{"compound": "CoPt3Cu3", "space_group": "#44", "system": "+0.75% biaxial strain in the (001) plane", "method": "SevenNet-l3i5 (machine-learned potential)", "volume [Å³/atom]": 13.6}
{"compound": "Cd2Bi", "space_group": "#191", "method": "PBEsol", "volume [Å³/atom]": 24.8}
{"compound": "Sc3C2F", "space_group": "#164", "system": "P3m1 order with 17% unlike pairs", "method": "PBEsol", "volume [Å³/atom]": 13.0}
{"compound": "Ba2TiPbO6", "space_group": "P4/mmm", "method": "PBEsol", "volume [Å³/atom]": 14.2}
{"compound": "LiInO2", "space_group": "#187", "method": "LDA", "volume [Å³/atom]": 11.8}
{"compound": "CrP", "space_group": "P63/mmc", "method": "PBE", "volume [Å³/atom]": 12.3, "expt.": "CrP (Pnma): volume = 12.47 Å³/atom (diffraction)"}
{"compound": "ordered W0.75Mo0.25Ge0.25Si1.75", "space_group": "#38", "system": "-1.5% biaxial strain in the (010) plane", "method": "r2SCAN", "volume [Å³/atom]": 13.3}
{"compound": "L12-ordered Au3Cu", "system": "+1.5% biaxial strain in the (001) plane", "method": "PET-OMat-S (machine-learned potential)", "volume [Å³/atom]": 16.6, "expt.": "unstrained Au3Cu (Pm-3m): volume = 15.76 Å³/atom (diffraction)"}